Calculated properties

LiFe₂CuO₆ [R32]
functional: AM05
remark: not the ground state
highest spin magnetic moment among all atomic sites: 1.936 μ_B

Mn2AsPSe6, sheet
functional: HSE03
highest spin magnetic moment among all atomic sites: 4.167 μ_B

Mn₂PtPd [Pmmm], +3.6% uniaxial deformation along [100], cell otherwise fixed
functional: PBEsol
highest spin magnetic moment among all atomic sites: 3.640 μ_B
energy difference ΔE with respect to the unstrained lattice: 14.40 meV per atom
axial stress under uniaxial loading (tensile positive): 8.881 GPa
experiment: unstrained Mn2PtPd (L1_0 (CuAu-I type), Pt/Pd disordered, P4/mmm): ordered moment = 4.093 μB (for Mn, 296 K, neutron powder diffraction)

BaMnPAs [I4/mmm]
functional: PBE
highest spin magnetic moment among all atomic sites: 3.095 μ_B